## Pd6InSb in P4/mmm
GGA-PBEsol results
mean atomic volume: 15.7 A^3/atom

## Al₃Zn₇ in C2/m
HSE results
mean atomic volume: 15.7 A^3/atom

## C8H4Cl2N2 in C2/c, at 1 GPa
LDA results
harmonic average of the effective mass of holes over crystal directions: 1.653 m_0

## Zn₃Cr in I4/mmm, AFM stacking of FM (110) layers
GGA-PBEsol results
density ρ: 7.648 g/cc
nearest-neighbor distance averaged over all atoms: 2.620 angstrom

## GaZnAgS₃ in Cm, -2% equibiaxial strain in (001)
r2SCANh results
theoretical Eg^dir: 1.984 eV

## SiSb in R3m
r2SCAN+D3(BJ)+SOC results
mean atomic volume: 28.2 A^3/atom

## TaSn2 in Fddd
SevenNet-0 (machine-learned potential) results
mean atomic volume: 22.5 A^3/atom
observed: volume = 22.04 Å³/atom (diffraction)

## HfMn2As2 in I4/mmm
GGA-PBEsol results
remark: without LO-TO splitting
top zone-centre optical mode: 372 cm^-1

## Al₆W₂Ti in C222
EAM (force field) results
remark: doubtful: it relaxed to a cell whose proportions differ from the given one's by over 8%
mean atomic volume: 17.5 A^3/atom

## Ni₂PtCo₃Mn₂ in Pmm2
r²SCAN results
mean atomic volume: 12.2 A^3/atom

## VNiO₃ in R3̄
r²SCAN results
density ρ: 5.428 g/cc
nearest-neighbor distance averaged over all atoms: 1.883 angstrom
unit-cell parameter a: 4.940 angstrom
c-axis lattice parameter: 13.69 angstrom
mean V-site bond distance (CN = 6): 1.955 angstrom

## FeCuMg₂O₃Se in P4/nmm
r²SCAN results
DOS within ~0.4 eV of EF: 0.285 states/eV per atom
spin polarization P close to the Fermi level: -66.36 %
largest single-site spin moment (m_max): 3.717 μB